Computed values

Compound  Space group  Theory  Result  experiment
trigonal YScCu2Ga2  P-3m1, no. 164  r²SCAN  4s orbital population per Ga atom (occupied states) 1.3; centroid of the occupied Ga 4s PDOS (EF = 0) -6.61 eV; 4p orbital population per Ga atom (occupied states) 2.8; centroid of the occupied Ga 4p PDOS (EF = 0) -2.25 eV  -
tetragonal Ti6FeRu  I4/mmm, no. 139  r²SCAN  magnetic moment per atom 0.00 Bohr magnetons per atom  -
triclinic Rb2Au2SnS4  P-1, no. 2  r2SCAN+rVV10  5p orbital population per Sn atom (occupied states) 2.0; 3p orbital population per S atom (occupied states) 4.8; mean energy of the filled sulfur 3p states measured from the valence band edge -2.31 eV  -
orthorhombic FrMnGaF6  Imma, no. 74  r2SCAN+U  magnetic moment per atom 0.00 Bohr magnetons per atom  -
trigonal Na2Tl7  P-31m, no. 162  r²SCAN  maximum ρλ over the transport axes 20.1 ×10⁻¹⁶ Ω m²  -
C10H24Cl4CuN4S2  P-1  r2SCAN+rVV10  volume per atom 10.2 Å³ per atom  volume = 10.72 Å³/atom (293 K, diffraction)
monoclinic Ca2BiIrO6  P2_1/c, no. 14  HSE06  calculated bandgap 0.44 eV  -
monoclinic Sc4ZnGa  P2_1/m, no. 11  r²SCAN  Sc 3d projected DOS at the Fermi level (states/eV per Sc atom) 1.00; Zn 3d projected DOS at the Fermi level (states/eV per Zn atom) 0.023; Ga 4s projected DOS at the Fermi level (states/eV per Ga atom) 0.016; Ga 4p projected DOS at the Fermi level (states/eV per Ga atom) 0.17  -
cubic Cs2LiMoBr6  Fm-3m, no. 225  HSE06  magnitude of the largest Mo magnetic moment within atomic spheres 2.25 μB  -
hexagonal KPu2S3  P6_3/mmc, no. 194  HSE06  calculated bandgap 0.00 eV  -
tetragonal LaSc2Ag  P4mm, no. 99  r²SCAN  electronic DOS at the Fermi energy 0.72 per eV per atom  -
WZnAl2  I4/mmm  r²SCAN  shear modulus of elasticity 120 GPa; Young's modulus 290 GPa; lateral contraction ratio ν 0.21; crystal density 8.63 g/cc; incompressibility K 165 GPa; universal anisotropy index (5G_V/GR + KV/KR − 6) 0.56  -
AgBiSn2Te4  P2/m  r2SCAN+rVV10  Ag 4d projected DOS at the Fermi level (states/eV per Ag atom) 0.023; Bi 6s projected DOS at the Fermi level (states/eV per Bi atom) 0.002; Bi 6p projected DOS at the Fermi level (states/eV per Bi atom) 0.20; Sn 5s projected DOS at the Fermi level (states/eV per Sn atom) 0.049; Sn 5p projected DOS at the Fermi level (states/eV per Sn atom) 0.088; Te 5s projected DOS at the Fermi level (states/eV per Te atom) 0.010  -
trigonal KTlTaBr6  P-31c, no. 163  r2SCAN+rVV10  absolute difference between majority- and minority-spin VBM energies 2.17 eV; energy separation between the spin-up and spin-down conduction band minima 0.42 eV  -
cubic Mn2TaGa  Fm-3m, no. 225  r²SCAN  absorption cross section per particle volume (C_abs/V) for a small sphere immersed in water, 400 to 700 nm 12 μm²/μm³; absorption cross section per particle volume (C_abs/V) for a small sphere immersed in water, 700 to 1350 nm 4.6 μm²/μm³  -
Mg3NiGa3Ge2  P-62m  r²SCAN  E_form -0.23 eV per atom  -